SCAN+rVV10 gives CoCl2 (P-3m1) an average volume per atom of 20.4 Å³/atom. Measurements on CoCl2 (R-3m) find a volume of 21.09 Å³/atom (diffraction). GGA-PBEsol predicts that NiCo5Ge4 (Pm) has an a-axis length of 4.817 angstrom, a unit-cell edge length b of 3.868 angstrom, a lattice constant c of 6.691 angstrom, a crystallographic density Dx of 8.576 g/cm³, an avg. NN distance rNN of 2.314 angstrom and a lattice angle β of the conventional cell of 90.05 deg.